mercury manganese sulfide (HgMn₃S₄) (space group P3̄m1), under 1.5 GPa pressure; PBE; density of electronic states g(E) within roughly 0.2 eV on either side of the Fermi level: 0.639 states/eV per atom; near-EF spin polarization: -2.51 %; maximum site-projected spin moment: 3.027 Bohr magnetons
2H-WS2 (space group P63/mmc), -1.5% uniaxial strain along [11-20]; r2SCAN+D3(BJ) (remark: without LO-TO splitting); highest-frequency Γ mode without LO–TO splitting: 447 cm-1 [measured: WS2 (P63/mmc): highest zone-centre phonon = 438 cm⁻¹ (at 300 K, by infrared reflectance, on a pressed pellet)]
delta-titanium nitride; PBE; average volume per atom: 9.6 A^3/atom [measured: volume = 9.51 Å³/atom (diffraction)]
WTiS3Se (space group P3m1); PBE; density of electronic states g(E) within roughly 0.2 eV on either side of the Fermi level: 0.277 states/eV per atom
chromium(II) chloride (CrCl₂) (space group Pnn2), -2.4% biaxial strain parallel to (001); PBE (remark: doubtful); CBM effective mass: 1.99 m0
vanadium tungsten molybdenum sulfide (V₂WMoS₈) (space group Pmm2), +1.5% biaxial strain parallel to (010); r2SCAN+rVV10 (remark: doubtful); density of electronic states g(E) within roughly 0.4 eV on either side of the Fermi level: 0.429 states/eV per atom
Zn₄SeS₃ (space group P4̄3m), under 5 GPa pressure; rSCAN; average volume per atom: 19.1 A^3/atom
iron cobalt oxide (FeCoO₂) (space group P3m1); r2SCAN; computed energy gap: 0.00 eV